First-principles data

According to DFT-PBEsol, zinc-blende ZnTe (at 0.5 gigapascals) has an elastic constant C44 of 32.50 GPa, a Poisson's ratio (Hill average) of 0.306, a longitudinal speed of sound in a polycrystal of 3.865 km/s, a transverse speed of sound in a polycrystal of 2.044 km/s and an elastic Debye temperature of 224.9 K. Experiment gives ZnTe (F-43m) at ambient pressure a Poisson's ratio of 0.3, a longitudinal speed of sound of 3.8 km/s (298 K) and a Debye temperature of 225.3 K (from elastic constants, ultrasonic elastic constants at low temperature). Experiment gives ZnTe (cubic, F-43m) at ambient pressure a C44 of 30.8 GPa.

According to HSE06@PBE, CuAu-ordered GaAlN2 ((001)-plane biaxial strain: +1%) has a calculated band gap of 4.1 eV.

According to DFT (LDA), tetragonal Al2PSb (P-4m2) (+2.4% axial strain in the [110] direction) has a volume of 24 Å³ per atom.

At the DFT (LDA) level, CsCl-type PdCu shows a calculated band gap of 0.0 eV. Experiment gives it a band gap of 0 eV (metallic, no gap).

According to DFT-r2SCAN, rock-salt zirconium mononitride has an electron-phonon coupling constant λ of 0.855 and an electrons' mean free path at 300 K of 4.715 nm. In the lab, it shows an electron–phonon coupling constant of 0.627 (by McMillan's formula from the critical temperature).

According to DFT-PBEsol, rock-salt magnesium sulphide (+3% [001] uniaxial strain, lateral dimensions fixed) has an energy relative to the unstrained cell of 6.531 meV/atom and a uniaxial stress, positive in tension of 3.851 GPa.

At the GW (G0W0@PBE) level, trigonal In2PAs (P3m1) shows a calculated smallest direct gap of 0.583 eV.

According to LAK, B3 aluminum arsenide (+4.5% axial strain in the [001] direction) has a lowest optical phonon at the zone centre (negative if imaginary) of 352.9 cm⁻¹.

At the DFT-PBE level, magnesium metasilicate ilmenite (remark: doubtful: it includes the strain energy of another functional's geometry) shows an energy of formation of -2.6 eV per atom. When it is measured, the formation enthalpy is -1490 kJ/mol (ilmenite, 298 K).

At the RPBE level, trigonal SrAl2Ge2 (P-3m1) (remark: doubtful: it includes the strain energy of another functional's geometry) shows an energy of formation of -0.3 eV per atom.

At the DFT-PBEsol level, rock-salt barium selenide shows a shear modulus (Hill average) of 22.82 GPa, a Young's modulus (Hill average) of 57.63 GPa, an elastic constant C11 of 93.90 GPa, an elastic constant C12 of 13.74 GPa and an elastic constant C44 of 15.36 GPa.

According to DFT-PBEsol, trigonal WTa2 (P-3m1) has a resistivity from phonons at 300 K (in the basal plane) of 10.71 μΩ cm, a resistivity from phonons at 300 K (along c) of 11.19 μΩ cm, an electron-phonon coupling constant λ of 0.557 and an electrons' mean free path at 300 K of 6.574 nm.

According to LDA (VWN), tetragonal dinickel boride (I4/mcm) has a density of states within about 0.2 eV of the Fermi level of 0.599 states/eV per atom.

At the DFT-PBEsol level, CsCl-type TaMo (cell parameters taken from WMo) shows a mean distance to the nearest neighbour of 2.722 Å and a mean distance from the Ta site to its 8 nearest neighbours of 2.722 Å.

At the GFN1-xTB (tight binding) level, cubic SbAl3As4 (P-43m) shows a lowest optical phonon at the zone centre (negative if imaginary) of -29.81 cm⁻¹.

According to DFT-PBEsol, tetragonal K4Mg4Sb3P (I4mm) (remark: doubtful) has a hole mass (harmonic mean over directions) of 0.551 m_e.

At the DFT-PBEsol level, tetragonal ZrMoC (I41md) shows a resistivity times mean free path, ρλ (along c) of 23.89 10⁻¹⁶ Ω m².

At the DFT (LDA) level, hexagonal TiAgGa2 (P-6m2) shows a density of states within about 0.2 eV of the Fermi level of 0.525 states/eV per atom and a mean Fermi velocity of 3.762 10⁵ m/s.

According to DFT-PBEsol, TiSiC2 (P3m1) (remark: doubtful) has a static permittivity of 23.

According to PET-OMAD-S (machine-learned potential), tetragonal BaClI (P4/nmm) has a shear modulus (Hill average) of 11.81 GPa, a Young's modulus (Hill average) of 30.85 GPa, an elastic constant C11 of 39.58 GPa, an elastic constant C12 of 18.48 GPa, an elastic constant C13 of 18.92 GPa and an elastic constant C33 of 48.04 GPa.

According to PET-OMAD-S (machine-learned potential), monoclinic Cd4SeS3 (Cm) has a bulk modulus of 58 GPa.

At the RPBE level, trigonal TaVN (P3m1) (cell parameters taken from TaNbN) shows a calculated band gap of 0.0 eV.

According to DFT-PBEsol, zinc-blende aluminium phosphide (at 1.5 gigapascals) has a volume of 20 Å³ per atom.

According to PW91, TiSi (Fm-3m) has a volume of 17 Å³ per atom.

At the DFT-r2SCAN level, alpha-magnesium metal shows a resistivity times mean free path, ρλ (along c) of 9.580 10⁻¹⁶ Ω m².

At the DFT (LDA) level, KH (Fm-3m) shows a volume of 20 Å³ per atom. Measurements on it find a volume of 23.15 Å³/atom (diffraction).

At the PW91 level, B2 WMo shows a volume of 16 Å³ per atom.

At the DFT-PBEsol level, GaAl3N4 (P-4m2) (+3% uniaxial strain along [001], other dimensions held) (remark: without LO-TO splitting) shows a top optical phonon of 797 cm⁻¹.

At the HSE06@PBE level, CaCd2P2 (P-3m1) shows a calculated smallest direct gap of 1.693 eV. In experiments on CaCd2P2 (P-3m1), the band gap is 1.58 eV (powder, photoluminescence).

According to DFT-PBEsol, rhombohedral yttrium sulfide fluoride (R-3m) has a calculated band gap of 3.0 eV.

At the DFT-PBEsol level, CdZnS2 (P63mc) shows a hole mass (harmonic mean over directions) of 0.371 m_e.

According to HSE06@PBE, cristobalite-type BPO4 (I-4) (+0.5% biaxial strain in the (001) plane) has a calculated smallest direct gap of 9.744 eV.